DFT results

According to DFT-r2SCAN, M-Nb$_{2}$O$_{5}$ has a calculated min. direct gap of 2.42 eV. In the lab, Nb2O5 (orthorhombic T-phase, Pbam) shows a band gap of 3.42 eV (powder, UV-vis spectroscopy).